DFT results

## Zn6SnO8 [Fm-3m]
GGA-PBEsol results
ΔEf: -1.41 eV/atom

## Y2CoCuC [P4/mmm, No. 123], keeping the Y2CoPdC lattice
optB88-vdW results
density of states within about 0.2 eV of the Fermi energy: 0.407 states/eV per atom
maximum atom-resolved spin moment: 0.000 μB

## TaV2Mn [Immm, No. 71]
HISS results
wavenumber of the lowest-lying optical phonon at the Brillouin zone centre (negative if imaginary): 179.3 cm⁻¹

## GaB4As5 [Cm, No. 8]
r2SCAN+D4+SOC results
me*: 0.29 m₀

## CaS3 [Aea2, No. 41], keeping the SrS3 lattice
HSE06 hybrid DFT results
theoretical min. direct gap: 2.093 eV

## ordered Hg0.2Zn0.8S0.2Te0.8 [R3m, No. 160], [1-100] axis strained uniaxially by -0.5%
HSE06 hybrid DFT results
mean atomic volume: 28.3 Å^3/atom

## Y2ZrP3 [I4/mmm], +0.5% biaxial strain in the (001) plane
r2SCAN meta-GGA results
lattice parameter a: 3.940 angstrom
unit-cell edge length c: 16.55 angstrom
calculated density: 4.681 g/cc
mean nearest-neighbour distance: 2.714 angstrom
shortest Zr nearest-neighbour distance: 2.674 angstrom
distance from zirconium to the furthest atom in its first coordination sphere: 2.786 angstrom

## ordered Cd0.5Zn0.5S [Pmc2_1, No. 26]
r2SCAN meta-GGA results
remark: without LO-TO splitting
ω_max(Γ): 324 cm⁻¹

## SrBaNI [P6_3mc, No. 186]
r2SCAN meta-GGA results
theoretical bandgap energy: 1.95 eV

## CuTiGe [I4/mmm]
r2SCAN meta-GGA results
density of states within about 0.2 eV of the Fermi energy: 0.335 states/eV per atom
direction-averaged Drude plasma frequency: 3.825 eV
ab-plane unscreened plasma frequency: 4.069 eV
Drude plasma energy ħω_p along the c axis: 3.283 eV
product of resistivity and electron mean free path, averaged over directions: 17.47 10⁻¹⁶ Ω m²
basal-plane ρλ: 15.73 10⁻¹⁶ Ω m²

## ordered LiTlS0.5Te1.5 [C2, No. 5]
r2SCAN meta-GGA results
wavenumber of the lowest-lying optical phonon at the Brillouin zone centre (negative if imaginary): 39.47 cm⁻¹

## PbZn2SeTe2 [Cm], on the lattice of PbCd2SeTe2
HISS results
theoretical bandgap energy: 1.91 eV

## I8BrCl3 [P1, No. 1], biaxially strained by -0.75% in the (100) plane
DD-r2SCANH results
theoretical min. direct gap: 2.673 eV

## BN [F-43m], +1% biaxial strain in the (111) plane, other dimensions held
r2SCAN meta-GGA results
theoretical bandgap energy: 4.93 eV
experimental value: unstrained BN (zincblende, F-43m): band gap 6.4 eV (300 K, indirect)

## SnReS3Se [P3m1, No. 156]
rVV10 results
mean atomic volume: 21.5 Å^3/atom

## delafossite PdCoO2 [R-3m, No. 166], [0001] axis strained uniaxially by +1%
PET-OMat-S (machine-learned potential) results
strain-induced change in total energy: 1.470 meV/atom
uniaxial stress (tension positive): 4.494 GPa

## ordered InSbSe0.5S0.5Te2 [P2/m, No. 10]
r2SCAN+D4 results
remark: doubtful: it includes the strain energy of another functional's geometry
ΔEf: -0.32 eV/atom

## Be2SeTe [I-42d], +0.75% biaxial strain in the (100) plane
HSE06 hybrid DFT results
theoretical bandgap energy: 2.94 eV

## WP2 [Cmc2_1, No. 36], biaxially strained by +2% in the (001) plane
r2SCAN meta-GGA results
remark: without LO-TO splitting
ω_max(Γ): 532 cm⁻¹
experimental value: unstrained WP2 (Cmc21): highest zone-centre phonon 550 cm⁻¹ (single crystal, Raman scattering)

## CdPbC4N4S4 [C2, No. 5]
BEEF-vdW results
remark: doubtful: it relaxed to a cell whose proportions differ from the given one's by over 8%
theoretical min. direct gap: 2.855 eV

## In2SeBr4 [I4/mmm, No. 139]
PET-OMat-S (machine-learned potential) results
remark: without LO-TO splitting
ω_max(Γ): 157 cm⁻¹

## ordered Ta0.5Nb0.5 [Fd-3m, No. 227]
BEEF-vdW results
wavenumber of the lowest-lying optical phonon at the Brillouin zone centre (negative if imaginary): 140.3 cm⁻¹

## NiPtCu8 [P2/m, No. 10]
r2SCAN meta-GGA results
remark: without LO-TO splitting
ω_max(Γ): 272 cm⁻¹

## CuInAl3GaSe8 [R3m, No. 160]
r2SCAN meta-GGA results
remark: without LO-TO splitting
ω_max(Γ): 361 cm⁻¹

## Rb2MgI4 [I4/mmm, No. 139]
GGA-PBEsol results
remark: without LO-TO splitting
ω_max(Γ): 190 cm⁻¹

## Y4TeSe3At4 [Cm]
SCAN+rVV10 results
remark: doubtful
me*: 0.95 m₀

## ordered Zn0.5Mg0.5Se0.25Te0.75 [R3m, No. 160], [11-20] axis strained by +2%, remaining dimensions unchanged
r2SCAN meta-GGA results
theoretical min. direct gap: 1.958 eV

## SrCaZnAs2 [Cmc2_1, No. 36], biaxially strained by -0.8% in the (100) plane
GGA-PBEsol results
theoretical bandgap energy: 0.57 eV

## In2Al3As3Bi2 [R3m, No. 160], keeping the In2Al3As3Sb2 lattice
r2SCAN meta-GGA results
density of states within about 0.2 eV of the Fermi energy: 0.082 states/eV per atom

## YInSc2Ga2N6 [Cm, No. 8]
r2SCAN meta-GGA results
me*: 0.56 m₀

## BaSnF6 [Fm-3m, No. 225], biaxially strained by -1.6% in the (001) plane
GGA-PBEsol results
wavenumber of the lowest-lying optical phonon at the Brillouin zone centre (negative if imaginary): -56.41 cm⁻¹
average high-frequency dielectric constant: 1.908
mean long-wavelength refractive index: 1.381
refractive index difference ne − no: -0.004

## MnFe2Ni [I4/mmm, No. 139], biaxially strained by +1% in the (001) plane
HSE12s results
remark: doubtful: the run may have ended in a false, metastable or unconverged electronic or spin state
density of states within about 0.2 eV of the Fermi energy: 0.470 states/eV per atom
degree of spin polarisation around EF: -50.62 %
strain-induced change in total energy: 1.661 meV/atom